[hybrid DFT (HSE06)] AgSnSbSe3 in P3m1: calculated minimum direct band gap = 0.29 eV
[DFT (PBE)] nickelphosphide (Ni3P): average volume per atom = 11.0 Å3/atom; vs measured: volume = 10.98 Å³/atom (diffraction)